DFT results

[r2SCAN] PbMgSSe (Pmm2): density = 4.675 g/cc, average nearest-neighbor distance ⟨d_NN⟩ = 2.603 Å, a-axis lattice constant = 4.228 Å, unit-cell edge length b = 4.476 Å, c-axis lattice parameter = 6.429 Å, mean bond length between the Mg site and its 4 nearest neighbours = 2.541 Å
[PBEsol] AlIn2GaO6 (#146): density = 6.465 g/cc, average nearest-neighbor distance ⟨d_NN⟩ = 1.963 Å, a-axis lattice constant = 5.173 Å, c-axis lattice parameter = 14.04 Å, mean bond length between the Ga site and its 6 nearest neighbours = 2.010 Å
[r2SCAN] cubic perovskite cesium magnesium fluoride: density = 4.852 g/cc, average nearest-neighbor distance ⟨d_NN⟩ = 2.266 Å, a-axis lattice constant = 4.185 Å, mean bond length between the Cs site and its 12 nearest neighbours = 2.959 Å
[PBE+D3(BJ)] copper monoselenide (#129): density = 6.552 g/cc, average nearest-neighbor distance ⟨d_NN⟩ = 2.431 Å, a-axis lattice constant = 3.710 Å, c-axis lattice parameter = 5.248 Å, minimum nearest-neighbour distance for Cu = 2.431 Å; vs experimental value: CuSe (klockmannite, P63/mmc): density = 5.99 g/cm³ (natural mineral)
[PBEsol] Cu2La (#191): density = 7.434 g/cc, average nearest-neighbor distance ⟨d_NN⟩ = 2.679 Å, a-axis lattice constant = 4.276 Å, c-axis lattice parameter = 3.753 Å, mean bond length between the Cu site and its 3 nearest neighbours = 2.469 Å; vs experimental value: a = 4.345, c = 3.819 Å (diffraction)
[r2SCAN+rVV10] Pb4SSe3 (Pmm2): density = 8.021 g/cc, average nearest-neighbor distance ⟨d_NN⟩ = 3.008 Å, a-axis lattice constant = 4.309 Å, unit-cell edge length b = 12.23 Å, c-axis lattice parameter = 4.313 Å, mean bond length between the Pb site and its 3 nearest neighbours = 3.020 Å
[PBE] ZrHfN (#65): density = 9.909 g/cc, average nearest-neighbor distance ⟨d_NN⟩ = 2.247 Å, a-axis lattice constant = 7.545 Å, unit-cell edge length b = 7.685 Å, c-axis lattice parameter = 3.280 Å, mean bond length between the Zr site and its 3 nearest neighbours = 2.271 Å
[PBEsol] Ga4AlSb5 (I-4) (remark: doubtful): density = 5.286 g/cc
[PBE] Ni4SeTe3 (P-3m1), P-3m1 order with 25% unlike pairs: density = 8.147 g/cc, average nearest-neighbor distance ⟨d_NN⟩ = 2.605 Å, a-axis lattice constant = 3.951 Å, c-axis lattice parameter = 21.00 Å
[PBEsol] Zr2TaC2Si (#156): density = 8.209 g/cc, average nearest-neighbor distance ⟨d_NN⟩ = 2.332 Å, a-axis lattice constant = 3.246 Å, c-axis lattice parameter = 18.42 Å, mean first-shell distance at the Zr site = 2.289 Å
[PBEsol] NaInO2 (R-3m): density = 4.613 g/cc, average nearest-neighbor distance ⟨d_NN⟩ = 2.136 Å, a-axis lattice constant = 3.312 Å, c-axis lattice parameter = 19.30 Å, mean bond length between the Na site and its 2 nearest neighbours = 2.113 Å
[PBEsol] C3Si7 (#44): density = 2.868 g/cc, average nearest-neighbor distance ⟨d_NN⟩ = 1.999 Å, a-axis lattice constant = 3.210 Å, unit-cell edge length b = 17.04 Å, c-axis lattice parameter = 4.925 Å, mean bond length between the C site and its 4 nearest neighbours = 1.937 Å
[PBEsol] CuZr (R-3m): density = 7.375 g/cc, average nearest-neighbor distance ⟨d_NN⟩ = 2.808 Å, a-axis lattice constant = 3.024 Å, c-axis lattice parameter = 13.20 Å, minimum nearest-neighbour distance for Cu = 2.808 Å; vs experimental value: CuZr (amorphous): density = 7.3 g/cm³ (metallic glass)
[LDA] Ga6Fe6Sc (#71): density = 7.983 g/cc, average nearest-neighbor distance ⟨d_NN⟩ = 2.466 Å, a-axis lattice constant = 4.868 Å, unit-cell edge length b = 8.145 Å, c-axis lattice parameter = 8.376 Å, mean bond length between the Sc site and its 20 nearest neighbours = 3.015 Å; vs experimental value: a = 5.009, b = 8.431, c = 8.613 Å (diffraction, on the paper's own axes)
[PBE] TiZrCaPbO6 (#216): density = 6.081 g/cc, average nearest-neighbor distance ⟨d_NN⟩ = 2.151 Å, a-axis lattice constant = 8.077 Å, mean bond length between the Pb site and its 12 nearest neighbours = 2.856 Å
[r2SCAN] lutetium pyrosilicate (#227), +1% uniaxial strain along [110]: density = 7.917 g/cc, average nearest-neighbor distance ⟨d_NN⟩ = 1.882 Å, distance from silicon to the closest atom in its first coordination shell = 1.809 Å, maximum first-shell bond length around silicon = 1.832 Å, mean transverse strain ε_trans = -0.245 %; vs experimental value: unstrained Lu2Si2O7 (thortveitite type, monoclinic, C2/m): density = 6.23 g/cm³